compound	space group	system	functional	remark	ω_max(Γ) [cm-1]	experiment
SrBi2ZrO6	R3	at p = 6 GPa	DFT (PBEsol)	without LO-TO splitting	632	-
Ge4RuP4	P1	+1.5% isotropic strain within the (001) plane	PET-MAD-S 1.6 (machine-learned potential)	without LO-TO splitting	374	-
trigonal LiNbO3	-	-1% isotropic strain within the (11-20) plane	PET-OMat-S (machine-learned potential)	without LO-TO splitting	857	unstrained LiNbO3 (R-3): highest zone-centre phonon = 738 cm⁻¹ (powder, Raman scattering)
Cs2Se	Fm-3m	-	DFT (PBEsol)	without LO-TO splitting	90	-